Computed values

the gas-phase ion-pair formation e⁻ + PH2(SH) → PH2⁺ + SH⁻ + e⁻
functional: ωB97M-V//ωB97X-D3(BJ)
remark: not checked against measurements
thermochemical threshold energy at 0 K: 10.26 eV

gas-phase ion-pair formation e⁻ + SnCl(NMe2) → SnCl⁺ + NMe2⁻ + e⁻
functional: ωB97M-V//ωB97X-D3(BJ)
remark: not checked against measurements
thermochemical threshold energy at 0 K: 9.41 eV

two-atom system of uncharged Cl and Cr in free space, spin-polarized (unrestricted), lowest state found
functional: scalar-relativistic LDA
remark: unlike r2SCAN's
net number of unpaired spins (0.8 Å apart): 1
net number of unpaired spins (0.9 Å apart): 1
net number of unpaired spins (1.2 Å apart): 3
net number of unpaired spins (1.3 Å apart): 3

a free-standing (111) film of 5 cation layers cut from polar orthorhombic (Pca21) HfO2, polar axis c, at -3% biaxial strain, bare, faces named by its polarization as cut
functional: r2SCAN+rVV10
remark: not checked against measurements; the film left that phase as it relaxed, and what it became depends on the search
excess energy per surface area (mean of both faces, relative to the equally strained crystal): 1.465 J/m²
energy relative to the bulk monoclinic (P21/c) phase without strain: 518.5 meV per cation
vacuum level at the polarization's positive face minus that at its negative face: -0.01 eV

fcc Cu(111) / Ti-terminated Mn5Si3-type Ti5Si3(10-10) junction, sequence from the lowest layer up, 20:3 near-coincidence of surface cells, strains within 1.8%, 3° rotation between one crystal's close-packed rows and the next's
functional: r2SCAN + Landauer transport
remark: this method missed its lab check on sharp joins of pure metals; an idealized interface
specific resistance of one spin channel alone (spin up): 6.28 fΩ m²
specific resistance of one spin channel alone (spin down): 6.29 fΩ m²

wurtzite AlN with Mg on 4.17% of the cation sites and Ge on 4.17% of the cation sites, stress-free, one quasi-random Al44Mg2Ge2N48 cell, single domain
functional: PBEsol
remark: not checked against measurements
elastic constant C11: 367 GPa
elastic constant C12: 133 GPa
elastic constant C13: 105 GPa
elastic constant C33: 346 GPa
elastic constant C44: 108 GPa

HfZrO4 [Pc], C on O's site next to C on O's site, polar orthorhombic phase, Hf and Zr in alternate (001) planes, charge 0, on the O site with 2 Hf at 2.12 to 2.24 Å and 2 Zr at 2.15 to 2.26 Å and the O site with 2 Hf at 2.13 to 2.25 Å and 2 Zr at 2.13 to 2.26 Å, atom: Zr with 5 O at 2.05 to 2.28 Å and 2 C at 2.18 to 2.19 Å, 2.2 Å from the defect
functional: PBEsol ΔSCF on r2SCAN geometries
remark: such values missed their lab check, which had only other elements; less sure, as charge may have moved towards the hole
core-level Zr 3d binding-energy shift (relative to the perfect crystal): -1.56 eV

a-WO3 surface (4.1 OH nm⁻²) representing the native oxide of tungsten, reaction O-H* + Ru(tmm)(CO)3 → O-Ru(CO)3(tmm·H)* (Ru(tmm)(CO)3 = tricarbonyl(trimethylenemethane)ruthenium) at a full inhibitor layer of trimethoxy(propyl)silane (bound by Si(nPr)(OMe)3 + H* → SiC5H13O2* + CH4O; 2.0 per nm²), 1.46 nm² slab cell, gas phase at 10 Pa
functional: transition-state theory on rev-vdW-DF2//r2SCAN+rVV10
remark: not checked against measurements; a structure isn't fully relaxed; an upper limit; from a constrained structure, not a true saddle; one patch of a glass that a learned potential made; other bonds change too; the true top may be higher; with estimated vibrations
Arrhenius activation energy of the reaction from the adsorbed state (250 °C): 1.59 eV
log10 of the rate constant of the reaction from the adsorbed state in s⁻¹ (250 °C): -2.3
log10 of the reaction probability per collision (250 °C): -16.3

two-atom system of uncharged Cr and Kr in free space, lowest electronic state found, head-on collision, vs. center-of-mass energy
functional: scalar-relativistic PBE0
remark: not checked against measurements
distance of closest approach (at 1000 eV): 0.564 Å
distance of closest approach (at 3000 eV): 0.3901 Å

O_N in free-standing monolayer β-ZrNCl
functional: dielectric-dependent range-separated hybrid r2SCAN
remark: a shallow level, mostly set by the cell's size; depends on the cell's size; such values missed their lab check
transition level above valence band (+1/0): 3.08 eV
transition level below conduction band (+1/0): 0.80 eV
transition level relative to the vacuum level (+1/0): -4.89 eV

the reaction CH3* → CH2* + H* on Mo(110) precovered with 5.3 CH3 per nm², 1.12 nm² cell
functional: RPBE//rev-vdW-DF2
remark: the layer rearranges into a higher form than its reference, and a lower one may exist
reverse activation barrier from the separately adsorbed products: 0.99 eV

MoOBr(ads) → MoBr(ads) + O(ads) on tetragonal MoSi2(112) (Si termination, O precoverage 12.1 nm⁻²), A = 1.24 nm²
functional: optB88-vdW//rev-vdW-DF2
remark: the same calculation in rev-vdW-DF2 missed its lab check on clean surfaces' barriers; the layer has a lower arrangement that the search missed; the barrier may be too high, as the path starts above the reactants' lowest state; the surface itself rearranges; the layer rearranges into a higher form than its reference, and a lower one may exist; may include a further rebuilding of the surface
energy of the transition state less that on the clean surface, both relative to the gas: 3.43 eV

the reaction RhCp(CO)* → Rh(CO)* + (Cp)* on Rh(211)
functional: rev-vdW-DF2
remark: this method puts whole depositions too far uphill
reaction energy (each species adsorbed separately): 0.00 eV

gaseous RuO2F, name: fluorodioxoruthenium
functional: B2GP-PLYP-D3(BJ)//ωB97X-D3(BJ)
remark: not checked against measurements; the double hybrid and the other functionals disagree; a ground state's spin is unsure; spin-contaminated
adiabatic ionization energy: 12.01 eV

W at the Σ5 (210)[001] symmetric tilt grain boundary in fcc Cu, substituting for Cu, 3.5 solute atoms per nm²
functional: LAK + Landauer transport
remark: the same calculation in r2SCAN missed its lab check on pure metals' clean boundaries; may not be converged
specific resistance added to the clean boundary's: 0.632 fΩ m²
specific resistance: 0.777 fΩ m²
mean electron reflection probability: 47.3 %
Landauer conductance per area: 0.6089 ×10¹⁵ S/m²

gas-phase DEA channel Ru(O2CH)2 + e⁻ → Ru(O2CH) + O2CH⁻
functional: PBE0-D3(BJ)//ωB97X-D3(BJ)
remark: not checked against measurements
thermochemical threshold energy at 0 K: 1.05 eV

Ca-Hf co-doped wurtzite GaN with 16.7% Ca and 16.7% Hf on the cation sites, relaxed lattice parameters and positions (zero stress), one Ga32Ca8Hf8N48 SQS, no configurational averaging
functional: PBEsol
remark: the same calculation in HSE06 missed its lab check
calculated band gap (counting any defect levels): 1.27 eV

interstitial H near the interface of Al2O3 on As-terminated In0.5Ga0.5As(001), 1.2 Å into the In0.5Ga0.5As from interface 2, the lower As-terminated (001) face of In0.5Ga0.5As against Al2O3, bonded to 1 As at charge +1, bonded to 1 As at charge -1, Fermi level at the VBM of In0.5Ga0.5As, against H2 molecules
functional: r2SCAN
remark: one site in one model; includes a wider rearrangement of the stack; not checked against measurements
formation energy (charge -1): 0.31 eV

Ta3O8 [Pmma]
functional: rev-vdW-DF2
remark: open d shells are described poorly without a U
volume: 13.6 Å³/atom
lab value: volume 13.02 Å³/atom (diffraction)

pristine Ru(0001) slab, band of the umbrella of CH3 bonded to Si (one mode per cell) at the reacting site before the step Cl* + SiMe3* → SiMe3Cl (earlier: SiMe3Cl dissociates at its bond to Cl), simulation cell of 1.0 nm²
functional: r2SCAN+rVV10
remark: such values missed their lab check in r2SCAN+rVV10
harmonic wavenumber: 1238 cm-1
harmonic wavenumber with D in place of H: 969 cm-1

interstitial hydrogen in low-density amorphous InGaZnO4 (5.24 g/cm³), structure 6, 168 atoms per cell, EF = EC, μ = ½E(H2)
functional: HSE06 (relaxed in HSE06)
remark: a learned potential made the glass; the activation energy is too high, to judge by measurements
lowest formation energy plus long-range migration barrier (charge +1): 0.64 eV

W [Im-3m], isolated 0.73 nm thick (111) slab, 8-layer slab at 300 K, current in the [10-1] direction
functional: PBEsol on rescaled r2SCAN geometries
remark: not checked against measurements; functionals differ widely on its moments
ballistic conductance per width (Fermi level shifted by -0.2 eV): 4.51 G₀/nm
ballistic conductance per width (Fermi level shifted by -0.1 eV): 5.42 G₀/nm
ballistic conductance per width (Fermi level shifted by +0.1 eV): 6.22 G₀/nm
ballistic conductance per width (Fermi level shifted by +0.2 eV): 4.99 G₀/nm

wurtzite ZnO with La on 12.5% of the cation sites and compensating vacancies on 6.25% of the cation sites, stress-free, one quasi-random Zn39La6O48 cell
functional: HSE06
remark: not checked against measurements
static permittivity perpendicular to c (at fixed strain): 11.60
static permittivity along c (at fixed strain): 12.01

A-La2O3, Co substitutional on La (CoLa), most stable configuration of each charge state
functional: HSE06
remark: not checked against measurements
relaxation volume (charge -2, Fermi level at the valence band top): 6.0 Å³
relaxation volume (charge -2, Fermi level at the conduction band bottom): 4.3 Å³